DFT-r2SCAN run on AlSb in F-43m, under an applied pressure of 3 GPa (remark: without LO-TO splitting) finished: ω_max(Γ) = 332 cm⁻¹ [measured: AlSb (F-43m) at ambient pressure: highest zone-centre phonon 319 cm⁻¹ (infrared reststrahlen reflectivity)]
vdW-DF-cx run on Mg3La in Fm-3m (remark: without LO-TO splitting) finished: ω_max(Γ) = 253 cm⁻¹
PET-OMAD-S (machine-learned potential) run on Bi2Ga2AlN5 in I-4m2 (remark: without LO-TO splitting) finished: ω_max(Γ) = 582 cm⁻¹
DFT-r2SCAN run on LaNi2Ge2 in I4/mmm, ε_[001] = +1%, uniaxial (remark: without LO-TO splitting) finished: ω_max(Γ) = 235 cm⁻¹
PET-OMat-S (machine-learned potential) run on CdHgSTe in P3m1 (remark: without LO-TO splitting) finished: ω_max(Γ) = 241 cm⁻¹
DFT-PBEsol run on NaLaTi2O6 in I-42m, -2.4% biaxial strain in the (001) plane (remark: without LO-TO splitting) finished: ω_max(Γ) = 844 cm⁻¹
PET-MAD-S 1.6 (machine-learned potential) run on GaSc4Al2N7 in I4mm (remark: without LO-TO splitting) finished: ω_max(Γ) = 796 cm⁻¹
DFT (LDA) run on SbNbO4 in Cmmm, at 4 GPa (remark: without LO-TO splitting) finished: ω_max(Γ) = 684 cm⁻¹
LAK run on antifluorite Mg2Sn (remark: without LO-TO splitting) finished: ω_max(Γ) = 208 cm⁻¹ [measured: highest zone-centre phonon 221 cm⁻¹ (antifluorite, ceramic, 300 K, Raman spectroscopy)]
SevenNet-l3i5 (machine-learned potential) run on CdCuO2 in P4/mmm (remark: without LO-TO splitting) finished: ω_max(Γ) = 584 cm⁻¹
DFT-PBEsol run on Pb3ZrTi2O9 in Pmm2 (remark: without LO-TO splitting) finished: ω_max(Γ) = 716 cm⁻¹
DFT-PBEsol run on rhombohedral LaAlO3 (remark: without LO-TO splitting) finished: ω_max(Γ) = 752 cm⁻¹
PET-OMat-S (machine-learned potential) run on SrLiMnAs2 in I-4m2 (remark: without LO-TO splitting) finished: ω_max(Γ) = 403 cm⁻¹
DFT-r2SCAN run on KMgSb in P4/nmm (remark: without LO-TO splitting) finished: ω_max(Γ) = 269 cm⁻¹
DFT-PBEsol run on ordered Ga0.5Al0.5P in Pmc21, ε_[001] = -1.2%, uniaxial (remark: without LO-TO splitting) finished: ω_max(Γ) = 438 cm⁻¹
GFN1-xTB (tight binding) run on zinc-blende InP in F-43m (remark: without LO-TO splitting) finished: ω_max(Γ) = 333 cm⁻¹ [measured: highest zone-centre phonon 306.9 cm⁻¹ (zinc blende (B3), confocal micro-Raman)]